DFT results

At the r2SCAN level, the (110) surface of GeCSi4 [P-1] (13.8 Å film) shows a surface energy of 2.09 J m⁻².
At the HSE06@PBE level, the (100) surface of CdZn2Te3 [I-4m2] (6.6 Å film) shows an electron affinity χ of 3.44 eV.
According to r²SCAN+D4, a (10-11)-oriented surface of Sb$_2$SrZn$_2$ [P-3m1] (d$_{slab}$ = 6.9 Å) (remark: doubtful: it includes the strain energy of another functional's geometry) has a surface energy of 0.70 J m⁻².
At the vdW-DF-cx level, a (110)-oriented surface of beta-mercury sulfide (d$_{slab}$ = 4.2 Å) shows a VBM depth below vacuum of 5.63 eV. As measured, HgS (phase not stated) has an ionisation energy of 5.9 eV (photoelectric threshold).
At the MACE-MPA-0 (machine-learned potential) level, ordered Ba$_{0.5}$Ca$_{0.5}$Al$_4$ [Cmmm] shows a volume of 22.4 Å³/atom.
According to rev-vdW-DF2, a sheet of GeSb$_2$Se$_4$ [R3m] (N = 2 layers) has a nearest-neighbor distance averaged over all atoms of 2.778 Å, a vertical distance between the top and bottom atoms of 23.63 Å and an average layer spacing d$_{avg}$ of 13.19 Å.
At the optB88-vdW level, zinc-blende gallium nitride shows a volume of 11.9 Å³/atom. In experiments on GaN (P63mc), the volume is 11.52 Å³/atom (diffraction).
According to PBE, a neutral interstitial H atom in Al$_4$Ti [Immm] (35-atom simulation cell) has a maximum displacement of a host atom from its unrelaxed position of 0.103 Å.